Computed values

- Sc8Cd3Ag [C2/m]: DFT (r2SCAN) volume 22.8 Å³/atom
- KTmSe2 [R-3m]: SevenNet-l3i5 (machine-learned potential) volume 28.9 Å³/atom
- InGa6P7 [I-4m2], biaxially strained by -1% in the (110) plane: DFT (r2SCAN) volume 20.7 Å³/atom
- C5H8O3S2 [P21/c], at 2 GPa: r²SCAN+D3(BJ) volume 9.5 Å³/atom; vs observed: C5H8O3S2 (P21/c) at ambient pressure: volume 11.37 Å³/atom (150 K, diffraction)